Computed values

CoCO3 (space group R-3c) was studied in r²SCAN+rVV10, where its K_0 equals 142 GPa. Measurements on it find a bulk modulus of 125 GPa (calcite structure, powder, 300 K, high-pressure energy-dispersive XRD).
CsTbCdSe3 (space group Cmcm, orthorhombic) was studied in vdW-DF2 (remark: 4f levels left out), where its calculated lowest direct bandgap equals 1.72 eV. Experiment gives it a band gap of 2.6 eV (single crystal, (001) face).